| crystal | symmetry | case | functional | computed smallest direct gap [eV] | measured |
|---|---|---|---|---|---|
| Cd2ZnTe3 | #156 | +1% (0001) biaxial strain | B3LYP | 1.707 | - |
| CaTeF6 | #12 | - | PBEsol+D3(BJ) | 4.486 | - |
| BaSrSn2N4 | #82 | - | DSH+SOC | 2.692 | - |
| CaSn2Se3 | #71 | +1.5% [001]/[010] shear strain | DD-RSH-CAM | 0.861 | - |
| wurtzite CdTe | - | - | HSE06 | 1.541 | CdTe (P63mc): band gap 1.47 eV (film, UV-Vis absorption) |
| Cs2SnBrCl3I2 | #42 | - | HSE06 | 1.896 | - |
| KICl2 | #166 | using the RbICl2 cell parameters | rSCAN | 2.766 | - |
| Cd3SSeTe | #44 | - | HSE06 | 1.401 | - |
| Ba2La2O5 | #12 | - | DD-r2SCANH | 5.166 | - |
| InAlO3 | R3m | -2.4% biaxial strain in the (11-20) plane | HSE06 | 4.322 | - |
| K4ZnSb2 | #166 | -2% (10-10) biaxial strain | DD-RSH-CAM | 2.063 | - |
| Sn2Ge2STe3 | #160 | +1.5% (0001) biaxial strain | PBE0 | 1.340 | - |
| Sc5YO9 | #156 | - | PBEsol | 3.795 | - |
| Sr3Ga2O6 | #139 | - | HSE06 | 3.569 | - |
| In2Al3GaAs4P2 | Cm | at 3 GPa | DD-RSH-CAM | 1.630 | - |
| ordered Ga0.2Al0.8P | #82 | (110) plane strained biaxially by +1%, remaining dimensions unchanged | HSE06 | 2.744 | - |